Calculated properties

compound, space group, case, theory, remark, result, experiment
Mo₂SSe₂Te, R3m, -, r2SCAN+D3(BJ), -, electron effective mass 0.63 electron masses, -
In₄BAs₄Sb, R3m, -, r2SCAN+D4, -, formation energy -0.03 eV per atom, -
hafnium tungstate, P3̄m1, +1.6% biaxial (0001) strain at constant perpendicular cell length, r2SCAN+D3(BJ), without LO-TO splitting, highest zone-center phonon 1041 cm⁻¹, -
WNiS₄, P2/c, -, HSE06, -, volume 16.1 Å³ per atom, -
FeAl2Si, P63/mmc, -, HSE06, -, bulk modulus 168 GPa, -
Mo₃TaTi₂, Cmmm, [100] axis strained uniaxially by +2%, EAM (force field), without LO-TO splitting, highest zone-center phonon 270 cm⁻¹, -
α-quartz silicon(IV) oxide, P3₂21, -2% biaxial strain parallel to (0001), r2SCAN, -, volume 12.2 Å³ per atom, unstrained SiO2 (P3221): volume 13.03 Å³/atom (diffraction)
ZnMgTe₂, P4̄m2, -1.5% biaxial strain parallel to (001), PBEsol, -, static dielectric constant 9.6, -